DFT results

In experiments on CoCr2O4 (Fd-3m), the highest zone-centre phonon is 688 cm⁻¹ (at 300 K, by Raman spectroscopy). r2SCAN+U predicts that spinel CoCr2O4 (remark: without LO-TO splitting) has a highest phonon wavenumber at q = 0 (without LO–TO splitting) of 686 cm⁻¹.
r2SCAN+DMFT at 600 K with a fixed double counting, paramagnetic predicts that WCoBe [Imma] (double counting: fixed, bands: r2scan, kelvin: 600) has a paramagnetic DMFT band gap of 0.0 eV, a DMFT mass enhancement of 1.28, a Sommerfeld coefficient γ per formula unit from DMFT of 10.6 mJ/(mol K²), a maximum single-axis long-lived local moment of the paramagnetic phase from DMFT of 0.27 μB and a highest DMFT-calculated instantaneous local moment along the quantization axis of 1.40 μB.
r2SCAN+U+rVV10 predicts that MnGeTeO6 [Pna21] has a largest site-resolved magnetic moment of 4.00 μB, a μ_0M_s of 0.00 T and a magnetic energy difference ΔE = E_other − E_FM (lowest-energy other order) of -8 meV per magnetic atom.
r2SCAN predicts that trigonal Ca2LuS3 (calcium lutetium sulfide) [P-3m1, no. 164] has a magnetic moment per atom of 0.0 Bohr magnetons per atom.